{"compound": "monoclinic AlGaAs₂", "space_group": "Cm", "method": "PBE0@PBE", "calculated band gap Eg [eV]": 2.45}
{"compound": "monoclinic Zn₄Mg₂S₃Te₃(010) surface", "space_group": "Cm", "system": "18.5-Å-thick slab", "method": "HSE06@PBE", "calculated band gap Eg [eV]": 2.17}
{"compound": "trigonal WSSe", "space_group": "P-3m1", "system": "2D form, N = 2 layers", "method": "hybrid DFT (HSE06)", "calculated band gap Eg [eV]": 1.91, "expt.": "WSSe (P3m1): optical gap = 1.89 eV (film, 1 layer, 4 K, reflectance contrast and photoluminescence)"}
{"compound": "w-boron nitride(11-20) surface", "system": "7.6-Å-thick slab", "method": "DFT (LDA)", "calculated band gap Eg [eV]": 3.86, "expt.": "bulk BN (phase not stated): band gap = 6.0 eV"}
{"compound": "rhombohedral HgCd₄Te₅", "space_group": "R3m", "method": "PW91", "calculated band gap Eg [eV]": 0.44, "expt.": "HgCd4Te5 (alloy, F-43m): band gap = 1.05 eV (300 K, optical transmission)"}
{"compound": "zinc-blende mercury selenide(110) surface", "system": "20.0-Å-thick slab", "method": "hybrid DFT (HSE06)", "calculated band gap Eg [eV]": 0.51, "expt.": "bulk HgSe (F-43m): band gap = 0.0 eV (zero-gap material)"}
{"compound": "RhCoAl2", "space_group": "P4/mmm", "system": "(110) surface, 6.2 Å film", "method": "WC", "calculated band gap Eg [eV]": 0.00}
{"compound": "monoclinic GaIn₅Se₆", "space_group": "Cm", "method": "HSE06@PBE", "calculated band gap Eg [eV]": 1.07}
{"compound": "orthorhombic VTa₂C₃(001) surface", "space_group": "Immm", "system": "18.5-Å-thick slab", "method": "DFT-PBE", "calculated band gap Eg [eV]": 0.00}
{"compound": "L10 GaTi(110) surface", "system": "9.8-Å-thick slab", "method": "revPBE", "calculated band gap Eg [eV]": 0.00}
{"compound": "orthorhombic Sb₂SeSI₂", "space_group": "Pmc2₁", "method": "r2SCAN+rVV10", "calculated band gap Eg [eV]": 1.56}
{"compound": "monoclinic MgGeO₂", "space_group": "P2₁/m", "method": "DFT-PBE", "calculated band gap Eg [eV]": 2.31}